First-principles data

When GaK2Mn3O8 (space group C2/m, no. 12) is calculated with PBE+U, the highest spin magnetic moment among all atomic sites is 3.960 μB.

We ran GGA-PBE on Al6PdZn (space group Pmmm, no. 47) (-3% [100] uniaxial strain) and found that its calculated band gap is 0.00 eV.

When AgCo (space group P-6m2, no. 187) is calculated with GGA-PBEsol, the average DOS within approximately ±0.2 eV of the Fermi level is 1.167 states/eV per atom, the avg. Fermi velocity v_F is 3.000 10⁵ m/s, the spin polarisation near the Fermi level is -73.59 % and the highest spin magnetic moment among all atomic sites is 1.713 μB.

When KLuO6Sn2 (space group P4/mmm, no. 123) is calculated with HSE06@PBE, the calculated smallest direct gap is 3.895 eV.

Experiment gives Fe3O7P (R3m) an ordered moment of 4.14 μB (for Fe, at 4.5 K, by neutron diffraction, on a powder). We ran mBJ on grattarolaite (Fe3O7P) ((0001)-plane biaxial strain: -1.2%) (remark: not the ground state) and found that its highest spin magnetic moment among all atomic sites is 4.186 μB.

When ordered MgCl1.5Br0.5 (space group P3m1, no. 156) is calculated with PBE0@PBE, the calculated smallest direct gap is 6.571 eV.

When ordered Hf0.5Zr0.5Se2 (space group C2/m, no. 12) ((100)-plane biaxial strain: +0.5%) is calculated with PET-OMat-S+D3(BJ) (machine-learned potential) (remark: without LO-TO splitting), the highest phonon wavenumber at q = 0 (without LO–TO splitting) is 242 1/cm.

When simple cubic Sb is calculated with LDA+SOC (remark: doubtful), the average DOS within approximately ±0.2 eV of the Fermi level is 0.520 states/eV per atom.

Measurements on Co (Fm-3m) find a C12 of 160 GPa (298 K), a C44 of 92 GPa (298 K) and a Poisson's ratio of 0.337 (β (fcc), 298 K). Measurements on Co (P63/mmc) find a longitudinal speed of sound of 5.732 km/s and a transverse speed of sound of 3.1 km/s (293 K). Measurements on Co (cubic close-packed (fcc), nanocrystalline, Fm-3m) find an ordered moment of 1.8 μB (film, 21.6 nm, for Co, 300 K, SQUID magnetometry). When beta-Co is calculated with GGA-PBE, the single-crystal elastic constant C12 is 164.0 GPa, the single-crystal elastic constant C44 is 139.1 GPa, the highest spin magnetic moment among all atomic sites is 1.682 μB, the VRH Poisson's ratio is 0.291, the longitudinal sound speed in the polycrystalline material is 6.111 km s⁻¹ and the polycrystalline shear wave velocity is 3.318 km s⁻¹.

We ran GGA-PBEsol on spinel GeMg2O4 ((110) in-plane biaxial strain of +2%, no out-of-plane cell relaxation) (remark: doubtful) and found that its harmonic mean of the directional hole effective masses is 0.944 m_0.

We ran GGA-PBE on a sheet of GeInSbTe4 (on the lattice of GeBiSbTe4) and found that its electron band mass is 0.25 m_0.

We ran TPSS on ordered SrTi0.5Hf0.5O3 (space group P4/mmm, no. 123) and found that its ΔE_f is -3.32 eV atom⁻¹.